Gd(SO4)F (P21/c) / DFT-r2SCAN / bulk modulus: 98 GPa
NdBiOS2 (P4/nmm) / vdW-DF3-opt2 / formation energy: -1.8 eV/atom
K3AuTe (Cmcm) / DFT-r2SCAN / density: 3.68 g/cm³ / energy above competing phases: 46 meV/atom / cohesive energy: 2.47 eV/atom
ZrMo2O8 (C2/c) / DFT-r2SCAN / volume: 13 Å³/atom; vs expt.: volume = 13.00 Å³/atom (diffraction)